Computed values

Al3 Hf3 V2 (No. 193) | MACE-MPA-0 (machine-learned potential) | C44 44.20 GPa | Poisson's ratio (Voigt–Reuss–Hill average) 0.352 | vL (polycrystal) 4.623 km/s | polycrystalline shear wave velocity 2.208 km/s | Debye temperature (elastic) 285.2 K
Hf2ZrC2N (P3m1) | PET-OMat-S (machine-learned potential) | C44 172.5 GPa
Al2 N1 P1 (No. 156) | PBE | C44 53.22 GPa
La1 O6 Sc1 Y2 (No. 146) | SevenNet-0+D3(BJ) (machine-learned potential) | C44 53.47 GPa | Poisson's ratio (Voigt–Reuss–Hill average) 0.334 | vL (polycrystal) 6.321 km/s | polycrystalline shear wave velocity 3.157 km/s | Debye temperature (elastic) 431.7 K
In3 Na1 P4 Sr1 (No. 215) | PBEsol | C44 8.99 GPa | Poisson's ratio (Voigt–Reuss–Hill average) 0.390 | vL (polycrystal) 4.044 km/s | polycrystalline shear wave velocity 1.716 km/s | Debye temperature (elastic) 191.9 K
Au1 Cu1 Sn2 (No. 164) | PET-OMAD-S (machine-learned potential) | C44 36.16 GPa
Ba2 O6 Ta1 Zr1 (No. 123) | SevenNet-0 (machine-learned potential) | C44 63.19 GPa | Poisson's ratio (Voigt–Reuss–Hill average) 0.289 | vL (polycrystal) 5.964 km/s | polycrystalline shear wave velocity 3.246 km/s | Debye temperature (elastic) 439.1 K
AuInS2 (P3m1) | PET-MAD-S 1.6 (machine-learned potential) | C44 3.08 GPa | Poisson's ratio (Voigt–Reuss–Hill average) 0.407
Al1 Ga2 N3 (No. 156) | PET-MAD-S 1.6+D3(BJ) (machine-learned potential) | C44 101.9 GPa | Poisson's ratio (Voigt–Reuss–Hill average) 0.251 | empirical-model Hv 17.84 GPa | vL (polycrystal) 8.214 km/s | polycrystalline shear wave velocity 4.737 km/s | Debye temperature (elastic) 705.0 K
Cd5 S7 Se1 Zn3 (No. 160) | PET-MAD-S 1.6 (machine-learned potential) | C44 16.70 GPa | Poisson's ratio (Voigt–Reuss–Hill average) 0.356 | vL (polycrystal) 4.350 km/s | polycrystalline shear wave velocity 2.058 km/s | Debye temperature (elastic) 240.7 K
Hg1 Mg1 S2 (No. 115), using the CdHgS2 cell parameters | PET-OMat-S (machine-learned potential) | C44 25.81 GPa
Ge1 Si1 (No. 146) | optB88-vdW (remark: doubtful) | C44 53.13 GPa | Poisson's ratio (Voigt–Reuss–Hill average) 0.174 | empirical-model Hv 8.070 GPa | vL (polycrystal) 5.720 km/s | polycrystalline shear wave velocity 3.593 km/s | Debye temperature (elastic) 432.4 K
Al4 Pt1 Zn1 (No. 97) | PET-OMAD-S (machine-learned potential) | C44 22.61 GPa
In4 S1 Se3 (No. 156) | PET-OMAD-S+D3(BJ) (machine-learned potential) | C44 12.55 GPa
As1 Cu2 Mn2 Sb1 (No. 99) | PET-OMat-S (machine-learned potential) (remark: not the ground state) | C44 43.78 GPa
NbMo (Pm-3m), on the lattice of WMo | PBE | C44 78.37 GPa | Poisson's ratio (Voigt–Reuss–Hill average) 0.334 | vL (polycrystal) 6.370 km/s | polycrystalline shear wave velocity 3.178 km/s | Debye temperature (elastic) 421.5 K [experimental value: unstrained Nb0.5Mo0.5 (alloy, bcc, Im-3m): Debye temperature = 380 K (calorimetric)]
hcp Al (No. 194) | PET-OMAD-S (machine-learned potential) | C44 9.32 GPa
rock-salt ZrN (Fm-3m) | PBEsol | C44 122.6 GPa | Poisson's ratio (Voigt–Reuss–Hill average) 0.253 | vL (polycrystal) 8.080 km/s | polycrystalline shear wave velocity 4.648 km/s | Debye temperature (elastic) 676.5 K [experimental value: C44 = 138 GPa (rock salt), Poisson's ratio = 0.25, Debye temperature = 515 K (calorimetric, heat capacity)]
Se8 Ta3 (No. 148) | MACE-MPA-0 (machine-learned potential) | C44 33.21 GPa | Poisson's ratio (Voigt–Reuss–Hill average) 0.221 | vL (polycrystal) 3.008 km/s | polycrystalline shear wave velocity 1.801 km/s | Debye temperature (elastic) 203.3 K
Al1 N2 Y1 (No. 156) | PET-OMat-S (machine-learned potential) | C44 39.04 GPa | Poisson's ratio (Voigt–Reuss–Hill average) 0.356 | vL (polycrystal) 6.677 km/s | polycrystalline shear wave velocity 3.154 km/s | Debye temperature (elastic) 433.4 K
In4 S2 Se1 Te1 (No. 156) | PET-OMAD-S+D3(BJ) (machine-learned potential) | C44 8.04 GPa
bcc Li | LDA | C44 14.20 GPa [experimental value: C44 = 8.8 GPa (300 K)]
BSbO4 (I41/amd) | SevenNet-0 (machine-learned potential) | C44 115.4 GPa | Poisson's ratio (Voigt–Reuss–Hill average) 0.261 | vL (polycrystal) 7.771 km/s | polycrystalline shear wave velocity 4.417 km/s | Debye temperature (elastic) 692.2 K
C2 Mo1 Ta1 (No. 164) | SevenNet-l3i5 (machine-learned potential) | C44 121.8 GPa | Poisson's ratio (Voigt–Reuss–Hill average) 0.298 | vL (polycrystal) 6.223 km/s | polycrystalline shear wave velocity 3.339 km/s | Debye temperature (elastic) 493.9 K